Calculated properties

r2SCAN gives TaNb3Fe4Ru4Al4 [P-43m, No. 215] a calculated band gap of 0.18 eV.
r2SCAN gives Al24SnGe4TcO48 [P2, No. 3] a calculated band gap of 1.73 eV.
HSE06 gives LiBaAs [P63/mmc, No. 194] a calculated band gap of 1.54 eV.
evGW0 predicts that SrBe2N2 [I4/mcm, No. 140] has a calculated band gap of 3.74 eV.
r2SCAN predicts that Sc2Hf3C4N [R-3m] has a calculated band gap of 0.00 eV.
r2SCAN predicts that LuHfTaN4 [Cmc21, No. 36] has a calculated band gap of 0.36 eV.
HSE06 predicts that LiCu4Cd6Ga5S16 [P2, No. 3] has a calculated band gap of 1.33 eV.
r2SCAN+rVV10 gives CsAg2VSe4 [Ama2, No. 40] a calculated band gap of 0.95 eV.
HSE06+D3 gives CuSi2P3 [Cmc21, No. 36] a calculated band gap of 1.45 eV.
r2SCAN predicts that Ni6PtSn [Fm-3m, No. 225] has a calculated band gap of 0.00 eV.
HSE06 gives Be3SeS2 [Pmn21] a calculated band gap of 3.03 eV.
HSE06 gives YBeSiN3 [Cc, No. 9] a calculated band gap of 2.83 eV.
r2SCAN+rVV10 gives Al2Ge5O13 [P-1, No. 2] a calculated band gap of 3.62 eV.
r2SCAN predicts that Ni13OsZn6Ga4 [P1, No. 1] has a calculated band gap of 0.00 eV.
DD-r2SCANH with spin-orbit coupling predicts that TaO(AsO4) [P41212] has a calculated band gap of 6.57 eV.
an optimally tuned hybrid with spin-orbit coupling predicts that RbAlTiO4 [P21/m, No. 11] has a calculated band gap of 6.22 eV.
DD-RSH-CAM with spin-orbit coupling predicts that Li2Sr3CaY2Mg10N12 [C2/m, No. 12] has a calculated band gap of 3.69 eV.
r2SCAN gives CaMnSi [P4/nmm] a calculated band gap of 0.11 eV.
In experiments on ZnO (F-43m), the band gap is 3.27 eV (zinc blende). DD-r2SCANH with spin-orbit coupling predicts that ZnO [F-43m] has a calculated band gap of 3.16 eV.
DD-r2SCANH gives Ca3B2N4 [Cmce, No. 64] a calculated band gap of 4.63 eV.
HSE06 predicts that RbCu2NbSe2S2 [P-4, No. 81] has a calculated band gap of 2.61 eV.
HSE06 predicts that Th3TeO8 [Cm] has a calculated band gap of 4.40 eV.
r2SCAN gives Hf2AlSi3 [Amm2, No. 38] a calculated band gap of 0.00 eV.
HSE06 gives CuSO4·H2O [P-1] a calculated band gap of 4.21 eV.
r2SCAN predicts that Nb4W5 [Im-3m] has a calculated band gap of 0.00 eV.
PBEsol gives MoPt2-type WPt2 a calculated band gap of 0.00 eV.
When UN (Fm-3m) is measured, the band gap is 0 eV (a metal, no gap). HSE06 gives UN [R-3m, No. 166] a calculated band gap of 0.00 eV.
HSE06 gives HgBeTe2 [I-42d, No. 122] a calculated band gap of 1.63 eV.
evGW0 predicts that HgSnF6 [R-3, No. 148] has a calculated band gap of 6.64 eV.
r2SCAN gives YThSi2 [C2/c, No. 15] a calculated band gap of 0.00 eV.
HSEsol gives AuIn18Sb5S36 [Pm, No. 6] a calculated band gap of 1.47 eV.
HSE06 predicts that KYTiSnO6 [P21/c] has a calculated band gap of 4.08 eV.